Simulation summary

Calculations on trigonal Sc2GaN3 [No. 164] (-0.8% uniaxial strain along [11-20]) with DFT (PBEsol) yield a computed lowest direct band-gap energy E_dir of 1.881 eV. Calculations on orthorhombic nickel monosilicide [No. 59] (+2.4% biaxial strain in the (010) plane) with DFT (PBEsol) yield a lowest zone-centre optic mode frequency (negative when imaginary) of 179.6 cm-1. Calculations on a nanosheet of indium(II) sulfide (on the lattice of InSe) with hybrid DFT (HSE06) yield an E_vac − E_VBM of 6.12 eV. Calculations on tetragonal ordered Ba0.5Sr0.5TiO3 [No. 123] (+0.5% uniaxial strain along [001]) with PET-OMat-S (machine-learned potential) yield a V/N of 12.7 Å^3/atom. Calculations on hexagonal Ni4MgGe [No. 187] (at 15 GPa) with DFT (r2SCAN) yield a density of states within about 0.2 eV of the Fermi energy of 0.562 states/eV per atom. With DFT (PBEsol), we obtain for cubic MnFeTi4O8 [No. 216] (-2% biaxial strain in the (001) plane) a density of states within about 0.4 eV of the Fermi energy of 0.611 states/eV per atom, a spin polarization P close to the Fermi level of -38.80 %, a maximum local spin moment of 4.156 μ_B, a strain energy of 4.352 meV per atom and a mean in-plane stress σ_∥ (positive = tensile) of -3.161 GPa. Calculations on tetragonal LaYIn2O6 [No. 123] with TPSS (remark: doubtful: it includes the strain energy of another functional's geometry) yield an enthalpy of formation of -2.13 eV per atom. With DFT (PBE), we obtain for ilmenite-type magnesium metagermanate [No. 148] a CBM effective mass of 0.35 m₀. With PET-OMAD-S (machine-learned potential), we obtain for monoclinic IrPtGeSi [No. 6] a lowest zone-centre optic mode frequency (negative when imaginary) of 61.96 cm-1. Calculations on trigonal MgZn5O6 [No. 164] (-1% uniaxial strain along [11-20]) with WC yield a CBM effective mass of 0.22 m₀. Calculations on orthorhombic Ba2AuSbS4 [No. 47] with r2SCAN+D3(BJ) yield a V/N of 28.2 Å^3/atom. Calculations on TiReGe [P-62m] (+1% uniaxial strain along [11-20]) with SevenNet-0 (machine-learned potential) yield a strain energy of 0.456 meV per atom and a uniaxial tensile stress (negative in compression) of 0.975 GPa. Calculations on trigonal ordered Mg0.5Hg0.5Se [No. 156] with PET-OMat-S (machine-learned potential) yield a V/N of 28.8 Å^3/atom. Calculations on monoclinic ordered ZrSe1.5S0.5 [No. 8] with SevenNet-l3i5+D3(BJ) (machine-learned potential) yield a V/N of 24.1 Å^3/atom. With DFT (PBEsol), we obtain for Pb2SSe [R-3m] (+4.5% biaxial strain in the (0001) plane, other dimensions held) a lowest zone-centre optic mode frequency (negative when imaginary) of -54.41 cm-1. Calculations on fcc palladium with DFT (PBEsol) yield an elastic modulus C44 of 88.26 GPa, a Hill-averaged Poisson ratio of 0.368, an isotropic aggregate V_P of 4.851 km/s, a shear sound speed (polycrystalline) of 2.219 km/s and a Debye temperature Θ_D from the average sound velocity of 303.8 K. Experiment gives it a C44 of 71.2 GPa (0 K, low-temperature limit), a Poisson's ratio of 0.39 (fcc, 298 K, annealed), a longitudinal speed of sound of 4.64 km/s (cubic, 0 K), a transverse speed of sound of 1932 m/s (polycrystal, 293 K) and a Debye temperature of 275 K (fcc, calorimetric, approximate).